{"compound": "rocksalt InAs", "space_group": "Fm-3m", "method": "HSE", "volume per atom [Å3/atom]": 22.7, "experimental value": "InAs (F-43m): volume = 27.79 Å³/atom (diffraction)"}
{"compound": "Ba2NiN2 (barium nickel nitride)", "space_group": "I4/mmm", "method": "r²SCAN", "volume per atom [Å3/atom]": 21.5}
{"compound": "Mn2Ge (manganese germanide)", "space_group": "I4/mmm", "system": "(001) surface plane, 12.3 Å film", "method": "DFT-LDA", "electronic density of states near the Fermi level (within about 0.2 eV) [states/eV per atom]": 1.019, "spin polarisation of the electronic states near the Fermi level [%]": 15.26, "highest spin moment of any atom [μB]": 2.230}
{"compound": "CsKSeF6", "space_group": "P312", "system": "Se_i⁰ defect, 27-atom cell", "method": "GW (G₀W₀@r2SCAN)", "remark": "doubtful", "computed widest gap in the density of states around E_F [eV]": 3.767}
{"compound": "LaTi2O6", "space_group": "I-42m", "method": "SCAN", "electronic density of states near the Fermi level (within about 0.4 eV) [states/eV per atom]": 0.498}
{"compound": "ordered YGa0.2Al0.8", "space_group": "P4/mmm", "system": "(110) surface plane, 7.5 Å film", "method": "r²SCAN", "γ_surf [J/m²]": 1.20}
{"compound": "CsMnVCl6 (cesium manganese vanadium chloride)", "space_group": "P312", "method": "MACE-MPA-0 (machine-learned potential)", "remark": "without LO-TO splitting", "highest optical phonon frequency at Γ [cm⁻¹]": 299}
{"compound": "BaSO4", "space_group": "Pnma", "system": "(001) surface, 10.7 Å film", "method": "vdW-DF3-opt2", "remark": "doubtful: it includes the strain energy of another functional's geometry", "γ_surf [J/m²]": 0.51}
{"compound": "1T-SiTe2", "method": "rSCAN", "electronic density of states near the Fermi level (within about 0.4 eV) [states/eV per atom]": 0.389}
{"compound": "HfIr5Al4 intermetallic", "space_group": "P4/mmm", "method": "HSE", "electronic density of states near the Fermi level (within about 0.2 eV) [states/eV per atom]": 0.137}
{"compound": "LaNbPO", "space_group": "P4/nmm", "method": "HSE", "remark": "doubtful: it includes the strain energy of another functional's geometry", "E_f [eV/atom]": -2.13}
{"compound": "Rh3Cu", "space_group": "P-6m2", "system": "neutral Rh vacancy (next to 3 Cu and 9 Rh), 36-atom cell, Cu-rich", "method": "GGA-PBEsol", "ΔE_f [eV]": 1.99}